L21 Ni$_{2}$TaGa was studied in r2SCAN, where its volume per atom equals 13.0 Å3/atom. In the lab, it shows a volume of 13.05 Å³/atom (diffraction).

Within r2SCAN, GSO (Gd$_{2}$SiO$_{5}$) is found to have a volume per atom of 12.9 Å3/atom.

Within r2SCAN, ZrNi$_{4}$Hg (F-43m) is found to have a volume per atom of 13.3 Å3/atom.

NaMn$_{3}$Ti$_{4}$O$_{12}$ (Im-3) was studied in r2SCAN, where its volume per atom equals 10.3 Å3/atom.

GdNpO4 (P4/mmm) was studied in r2SCAN, where its volume per atom equals 12.8 Å3/atom.

Bi2NiHfO6 (R3) was studied in r2SCAN, where its volume per atom equals 13.3 Å3/atom.

Within r2SCAN, Pd(BF$_{4}$)F$_{3}$ (P3m1) is found to have a volume per atom of 12.8 Å3/atom.

Within r2SCAN, Sr$_{2}$PdGe$_{2}$O$_{7}$ (C2/c) is found to have a volume per atom of 14.4 Å3/atom.

Within PBE, HfWO$_{5}$ (C2/c) is found to have a volume per atom of 17.8 Å3/atom.

Sr$_{3}$AsF$_{3}$ (Pm-3m) was studied in r2SCAN+rVV10, where its volume per atom equals 26.3 Å3/atom.

KRu$_{2}$As$_{2}$ (I4/mmm) was studied in r2SCAN, where its volume per atom equals 21.6 Å3/atom.

NpIrSi (Pnma) was studied in PBE, where its volume per atom equals 17.6 Å3/atom.

Within PBE, Y$_{2}$PtTe$_{2}$ (P-3m1) is found to have a volume per atom of 33.9 Å3/atom.

CsAlTi$_{2}$O$_{6}$ (C2/c) was studied in r2SCAN+rVV10, where its volume per atom equals 13.8 Å3/atom.

Within r2SCAN, CsGeSi$_{4}$B (Ama2) is found to have a volume per atom of 20.2 Å3/atom.

KAg$_{2}$BaTe$_{4}$ (I4mm) was studied in r2SCAN, where its volume per atom equals 31.6 Å3/atom.